With PBE+U, we obtain for Li₃Cd₂VO₆ [C2/m] a volume per atom of 11 A^3/atom.
With SevenNet-0 (machine-learned potential), we obtain for Pt10GaAlP2 [Pmmm] (+1.5% uniaxial strain along [100]) a volume per atom of 15 A^3/atom.
Experimentally, CoSb3 (Im-3) has a volume of 23.05 Å³/atom (diffraction). With PET-OMat-S (machine-learned potential), we obtain for skutterudite cobalt triantimonide a volume per atom of 24 A^3/atom.
With r2SCAN, we obtain for K₄ZnSb₂ [C222₁] a volume per atom of 39 A^3/atom.
With PBE, we obtain for FeNi₅ [P-3m1] (at p = 6 GPa) a volume per atom of 11 A^3/atom.
With PBEsol, we obtain for NaAgCl₂ [P4/mmm] (+2.4% isotropic strain within the (110) plane) a volume per atom of 21 A^3/atom.
With LAK, we obtain for TiW₂NbC₄ [Pmm2] (at p = 15 GPa) a volume per atom of 11 A^3/atom.
Calculations on Zr₂CN [Pnma] with r2SCAN yield a volume per atom of 13 A^3/atom.
With PBEsol, we obtain for Co₄HfZrSi₄ [C2/m] a volume per atom of 13 A^3/atom.
Calculations on Ga₂AlN₃ [Cmc2₁] (-1.6% isotropic strain within the (001) plane) with MACE-MPA-0 (machine-learned potential) yield a volume per atom of 11 A^3/atom.
Calculations on WMo [Imma] ([010] axis strained uniaxially by +2.4%) with PBEsol yield a volume per atom of 16 A^3/atom.
With PET-OMat-S (machine-learned potential), we obtain for Ag₃Cu₃Sn₂ [Amm2] (-0.8% isotropic strain within the (001) plane) a volume per atom of 17 A^3/atom.
With LDA, we obtain for PdNi [R-3m] a volume per atom of 12 A^3/atom.
Calculations on B₅AlN₆ [R3] ([0001] axis strained uniaxially by +1%) with GFN1-xTB (tight binding) yield a volume per atom of 7 A^3/atom.
With SevenNet-0 (machine-learned potential), we obtain for InGaPAs [I212121] (-0.5% uniaxial strain along [010]) a volume per atom of 25 A^3/atom.
Measurements on VO2 (P21/c) find a volume of 9.79 Å³/atom (diffraction). With PBE, we obtain for vanadium dioxide [Fm-3m] a volume per atom of 9 A^3/atom.
As measured, unstrained La3Tl (Pm-3m) has a volume of 33.75 Å³/atom (diffraction). With PBEsol, we obtain for La₃Tl [Pm-3m] (+1.5% isotropic strain within the (001) plane) a volume per atom of 31 A^3/atom.
Calculations on Ta₃NbN₄O₄ [Cm] with r2SCAN yield a volume per atom of 14 A^3/atom.
Measurements on LaScO3 (Pnma) find a volume of 13.31 Å³/atom (diffraction). With PBE, we obtain for lanthanum scandate [C2/m] a volume per atom of 14 A^3/atom.
When unstrained BaFI (P4/nmm) is measured, the volume is 28.74 Å³/atom (diffraction). Calculations on matlockite-type BaFI ([110] axis strained uniaxially by -0.75%) with PBE+D3(BJ) yield a volume per atom of 29 A^3/atom.
In the lab, Ni2CuSn (Fm-3m) shows a volume of 13.05 Å³/atom (diffraction). Calculations on Ni₂CuSn [F-43m] with MACE-MPA-0 (machine-learned potential) yield a volume per atom of 13 A^3/atom.
Calculations on InGa₂N₃ [Cm] (-3% isotropic strain within the (001) plane) with PET-OMAD-S (machine-learned potential) yield a volume per atom of 12 A^3/atom.
Calculations on PbGe [P6₃/mmc] with PW91 yield a volume per atom of 27 A^3/atom.
With EAM (force field), we obtain for TaTi₂Al₆ [C222] a volume per atom of 18 A^3/atom.
With r2SCAN+rVV10, we obtain for Ge4Se3Te [Pm] (-3.6% biaxial strain in the (001) plane) a volume per atom of 24 A^3/atom.
With PET-OMAD-S (machine-learned potential), we obtain for Hf3ZrO8 [Amm2] a volume per atom of 11 A^3/atom.
Calculations on PZT 50/50 [Amm2] with PBE yield a volume per atom of 14 A^3/atom.
With MACE-MPA-0 (machine-learned potential), we obtain for TiVWGe₆ [P2] ([010] axis strained uniaxially by -1.2%) a volume per atom of 15 A^3/atom.
In experiments on Cs2LiInCl6 (R-3m), the volume is 28.02 Å³/atom (diffraction). Calculations on Cs₂LiInCl₆ [P4/mmm] with PBEsol yield a volume per atom of 28 A^3/atom.
With SevenNet-0 (machine-learned potential), we obtain for NiHgPb₄ [I422] a volume per atom of 26 A^3/atom.
With PBEsol, we obtain for inverse spinel magnesium indium oxide [Imma] a volume per atom of 13 A^3/atom.
Measurements on BiSe (Fm-3m) at ambient pressure find a volume of 26.87 Å³/atom (diffraction). Calculations on bismuth monoselenide [Fm-3m] (at p = 1 GPa) with rSCAN yield a volume per atom of 28 A^3/atom.